Calculated properties

CsSbF6 (R-3), (11-20) surface, 7.6 Å film | optB88-vdW | ionization energy: 9.62 eV
Sc2AlN3 (Cmc21), (100) surface, 16.0 Å film | PBEsol | ionization energy: 2.73 eV
δ-GaSe (P63mc), sheet, 3 layers | LDA | ionization energy: 5.49 eV [lab value: GaSe (P-6m2): ionisation energy 5.4 eV (ultraviolet photoemission in ultrahigh vacuum)]
ilmenite nickel titanate (R-3), (0001) surface plane, slab thickness = 13.8 Å | PBEsol+U | ionization energy: 7.74 eV